Calculated properties

crystal; space group; system; theory; remark; result; experiment
SiSe2; C2; -; LC-ωPBE; -; theoretical band gap 8.09 eV; SiSe2 (phase not stated): band gap 2.4 eV
LuMn6Se8; Fm-3m; +2% uniaxial strain along [111], other dimensions held; GGA-PBEsol; not the ground state; "DOS within ~0.4 eV of EF 0.905 states/eV per atom; spin polarization near EF -63.79 %; largest atomic spin magnetic moment 3.971 Bohr magnetons; total energy per atom referenced to zero strain 1.465 meV atom⁻¹; axial stress under uniaxial loading (tensile positive) 1.001 GPa"; -
Fe4Co3Ni; I4/mmm; on the lattice of Fe4Ir3Ni; PBEsol+DMFT; -; "maximum dynamically screened moment of a d shell in the paramagnetic state 2.246 Bohr magnetons; maximum equal-time d-shell moment 2.609 Bohr magnetons"; -
HgTe; P42/mnm; -; r²SCAN; -; atomic volume 37.6 Å³ per atom; HgTe (F-43m): volume 34.01 Å³/atom (diffraction)
Pb2TiSnO6; Pmm2; on the lattice of Ba2TiSnO6; HSE; -; theoretical band gap 3.31 eV; -
C4H4Cl2HgN2O; P2_1/c; at 1.5 GPa; r2SCAN+D3(BJ); -; theoretical band gap 2.96 eV; -
CsMgAlP2; C2/m; on the lattice of CsCdAlP2; r²SCAN; -; "mean nearest-neighbour distance 2.698 Å; average distance from the Mg site to its 8 nearest neighbors 2.812 Å"; -
Au3AsSSe3; Cm; -; r²SCAN; -; DOS within ~0.2 eV of EF 0.405 states/eV per atom; -
Pb5SnSe3S3; P4/mmm; -; SOGGA; -; "polycrystalline shear modulus in the Voigt-Reuss-Hill approximation 30.56 GPa; Hill-averaged Young's modulus 78.15 GPa; elastic modulus C11 98.63 GPa; elastic modulus C12 65.48 GPa; elastic modulus C13 12.88 GPa; elastic modulus C33 149.5 GPa"; -
In2Te; P6_3/mmc; -; GGA-PBEsol; -; atomic volume 29.7 Å³ per atom; -
Sn5Ge10C; P3m1; -; MACE-MPA-0 (machine-learned potential); without LO-TO splitting; highest-frequency Γ mode without LO–TO splitting 478 cm^-1; -
Hf2PdSi2; C2/m; -; r2SCAN+rVV10; -; DOS within ~0.2 eV of EF 0.373 states/eV per atom; -
V3Cr5; P4/mmm; -1% biaxial strain in the (110) plane; r²SCAN; -; out-of-plane strain normal to (110) 1.038 %; -
TaW4MoAs6; P3m1; +1.6% uniaxial strain along [0001]; r²SCAN; -; atomic volume 17.6 Å³ per atom; -
MnCuCoAl; F-43m; -; HSE12s; -; magnetic moment per atom 1.50 μB/atom; -
Y2InGa2Sb5; I4mm; -; GGA-PBEsol; -; formation energy from the elements -0.36 eV atom⁻¹; -
Ta2MoSe4Te2; P3m1; +4.5% biaxial strain in the (0001) plane; r2SCAN+rVV10; -; atomic volume 25.8 Å³ per atom; -
TaZn; P4/nmm; -; GGA-PBEsol; -; atomic volume 16.3 Å³ per atom; -
KAu2PSe4; I222; -; GGA-PBEsol; without LO-TO splitting; highest-frequency Γ mode without LO–TO splitting 406 cm^-1; -
La3CdO4; Pm-3m; -; GGA-PBEsol; -; "ρ_calc 7.543 g cm⁻³; mean nearest-neighbour distance 2.537 Å; a 5.073 Å; average distance from the La site to its 6 nearest neighbors 2.537 Å"; -
TiPt2CoGe2; P-6m2; at 6 GPa; HSE; -; magnetic moment per atom 0.35 μB/atom; -
Y3InAlN5; R3m; -; r²SCAN; -; theoretical band gap 1.43 eV; -
Ag2MnSnS4; I-4; -; r²SCAN; -; atomic volume 23.6 Å³ per atom; -
Ba2TiSnO6; Fm-3m; -; GGA-PBEsol; -; atomic volume 13.2 Å³ per atom; -